crystal & symmetry & case & functional & remark & result & observed \\
\hline
kesterite-type copper zinc germanium selenide & - & - & B1WC & - & calculated min. direct gap 1.102 eV & band gap 1.38 eV (powder, diffuse reflectance) \\
ZrTiZn4 & F-43m & - & PBEsol+DMFT & - & largest persistent d-electron local moment in the paramagnet 1.122 μ_B; largest unscreened (instantaneous) d-shell local moment 1.973 μ_B; mass enhancement factor 1.688 & - \\
K2PtSe2 & Immm & - & PET-OMAD-S (machine-learned potential) & - & cell volume per atom 26.4 Å^3/atom & - \\
Cd2Hg4SSe2Te3 & P1 & - & Stillinger-Weber (force field) & - & bulk modulus B 48 GPa & - \\
CaS4Sr3 & P4/mmm & biaxially strained by +3% in the (100) plane & r2SCAN & - & cell volume per atom 27.7 Å^3/atom & - \\
AgCdCl3 & P-31m & constrained to the MgAgCl3 lattice & PBEsol & - & frequency of the lowest Γ-point optical mode (negative values denote imaginary frequencies) 25.98 1/cm; average ε_∞ 4.160; long-wavelength index of refraction (isotropic average) 2.039; extraordinary minus ordinary refractive index -0.109 & - \\
Cd3MgSe4 & C2/m & - & optB88-vdW & - & calculated band-gap energy 0.00 eV & - \\
Cd3In2Zn & P4/mmm & - & LDA & - & cell volume per atom 20.8 Å^3/atom & - \\
Ca2GeSnTe4 & P2/m & - & SevenNet-l3i5 (machine-learned potential) & - & bulk modulus B 38 GPa & - \\
GaIrZr4 & I422 & - & HSE06 & - & frequency of the lowest Γ-point optical mode (negative values denote imaginary frequencies) 15.64 1/cm & - \\
CdHg3S4 & P-43m & - & PBEsol & - & ΔH_f -0.31 eV atom⁻¹ & - \\
BrClO4Pb2Sb2 & Amm2 & - & r2SCAN & - & total (electronic + ionic) dielectric constant 27.4 & - \\
scandium(III) sulfide & R-3c & - & PBEsol & without LO-TO splitting & highest-frequency Γ mode without LO–TO splitting 344 1/cm & - \\
rocksaline MgMoN2 & - & - & r2SCAN & - & cell volume per atom 9.6 Å^3/atom & volume 9.68 Å³/atom (298 K, diffraction) \\
GePdS4 & P2/m & - & r²SCAN+rVV10 & - & cell volume per atom 19.7 Å^3/atom & - \\
AgIn4Ni & P4/mmm & under 6 GPa pressure & HSE06 & - & N(E) within ~0.2 eV of E_F 0.264 states/eV per atom & - \\
AgCdPtZn & P4mm & - & PET-MAD-S 1.6 (machine-learned potential) & - & elastic stiffness coefficient c44 31.26 GPa; Poisson's ratio (Hill) 0.373; polycrystalline longitudinal elastic wave velocity v_l 3.313 km/s; aggregate shear-wave velocity V_S 1.492 km/s; elastic Debye temperature θ_D 195.8 K & - \\
Au5PZr & P4/mmm & - & WC & - & N(E) within ~0.2 eV of E_F 0.583 states/eV per atom & - \\
AgAuInPd & I-4m2 & - & LDA & - & ΔH_f -0.28 eV atom⁻¹ & - \\
NO2SrTa & P4mm & - & SevenNet-0+D3(BJ) (machine-learned potential) & - & frequency of the lowest Γ-point optical mode (negative values denote imaginary frequencies) 88.28 1/cm & - \\
InRbS4Y2 & P-6m2 & - & HSE06 & without LO-TO splitting & highest-frequency Γ mode without LO–TO splitting 314 1/cm & - \\
BeZn3S2Se2 & Cmm2 & - & PET-OMat-S (machine-learned potential) & - & bulk modulus B 66 GPa & - \\
LiNbSO6 & R3 & - & PBEsol & doubtful: two programs disagree under PBEsol; without LO-TO splitting & highest-frequency Γ mode without LO–TO splitting 922 1/cm & - \\
AgCu3Ni & Imm2 & - & EAM (force field) & without LO-TO splitting & highest-frequency Γ mode without LO–TO splitting 257 1/cm & - \\
MgMn3OTe3 & C2 & - & r2SCAN & - & cell volume per atom 25.5 Å^3/atom & - \\
CaF4Mg & I41/a & - & PBEsol & - & frequency of the lowest Γ-point optical mode (negative values denote imaginary frequencies) 60.53 1/cm; average ε_∞ 2.201; long-wavelength index of refraction (isotropic average) 1.484; extraordinary minus ordinary refractive index 0.003 & - \\
K2AgYI6 & R3 & - & WC & - & hole conductivity effective mass (directional harmonic mean) 0.794 m₀ & - \\
HfNbV2N4 & P3m1 & - & PBEsol & - & isotropic shear modulus μ (Hill approximation) 182.3 GPa; Hill-averaged Young's modulus 458.9 GPa; elastic stiffness coefficient c11 574.3 GPa; elastic stiffness coefficient c12 179.6 GPa; elastic stiffness coefficient c13 171.6 GPa; elastic stiffness coefficient c33 659.6 GPa & - \\
GeNiY & P63/mmc & - & r2SCAN & doubtful: it relaxed to a cell whose proportions differ from the given one's by over 8% & frequency of the lowest Γ-point optical mode (negative values denote imaginary frequencies) 82.39 1/cm & - \\
KRbSe6 & C2/m & - & SG4 & - & cell volume per atom 30.6 Å^3/atom & - \\
BaRh6Si4 & P-6m2 & - & PBEsol & - & electrical resistivity at 300 K 29.5 μΩ cm & - \\
CaGaO6SbSr & I-4 & - & MACE-MPA-0 (machine-learned potential) & - & highest Γ-point phonon frequency of the simulation cell 730.2 1/cm & - \\